Compound, Symmetry, Case, Theory, Remark, Result, experiment
Rh3Ni, No. 139, "V(Ni) (q = 0) center, 32-atom cell, Rh-rich", SevenNet-0 (machine-learned potential), -, formation energy 1.39 eV, -
Zr2S3, P-31c, "Ta substituting for Zr (site 2 of 3), 1 in 16", LDA, -, density of states within about 0.4 eV of the Fermi level 0.474 states/eV per atom, -
HfTiRu6C, No. 216, -, vdW-DF-cx, doubtful: it includes the strain energy of another functional's geometry, energy of mixing from Hf2Ru6C and Ti2Ru6C in the Fm-3m structure 10.31 meV/atom, -
stannite Cu2ZnGeTe4, -, "Mg(Cu) center, 1 in 8", LDA, doubtful: it includes the strain energy of another functional's geometry, substitution energy -0.88 eV, -
ZrNb4Mn5 (1 1 0) surface, No. 123, 4.3 Å film, PBEsol, -, spin polarisation near the Fermi level -32.31 %; largest spin moment on one atom 1.716 μB, -
ZrGeO4, No. 141, -, AM05, -, mean electron effective mass 0.66 m_e, -
La2PdAs, No. 63, "Pd(As) (q = 0) center, 32-atom cell, from the pure elements", PET-OMat-S (machine-learned potential), -, formation energy 2.09 eV, -
Cr2GaC MAX phase, -, "Cu(Cr) center, 1 in 16", PBEsol+DMFT, -, largest lasting moment of a d shell in the paramagnet 0.471 μB; largest instantaneous moment of a d shell 1.964 μB, -
Sc4AgCu2Ga, No. 166, "Pd(Ag) center, 1 in 4", WC, -, density of states within about 0.4 eV of the Fermi level 0.818 states/eV per atom, -
MgZrNi2Bi2 (1 1 0) surface, No. 122, 10.9 Å film, HSE06, -, ionization energy 4.00 eV, -
La6Sb2AsTe3, No. 2, -, PBEsol, -, density of states within about 0.4 eV of the Fermi level 0.451 states/eV per atom, -
Na3Ca2BiO6 (0 0 1) surface, No. 70, 10.0 Å film, PBEsol, -, surface energy 0.96 J/m2, -
MgTaGe (0 0 1) surface, No. 129, 14.0 Å film, LDA, -, work function 4.15 eV, -
Pd3Ag2Sn (0 1 0) surface, No. 65, 6.1 Å film, vdW-DF, -, density of states within about 0.2 eV of the Fermi level 0.256 states/eV per atom, -
CaMg2Bi2, No. 69, -, PBEsol, -, volume 29.0 Å³/atom, CaMg2Bi2 (P-3m1): volume = 29.76 Å³/atom (diffraction)
RuIr3, No. 123, "Au(Ir) center (next to 8 Ir and 4 Ru), 1 in 24", PBEsol, -, density of states within about 0.4 eV of the Fermi level 0.918 states/eV per atom, -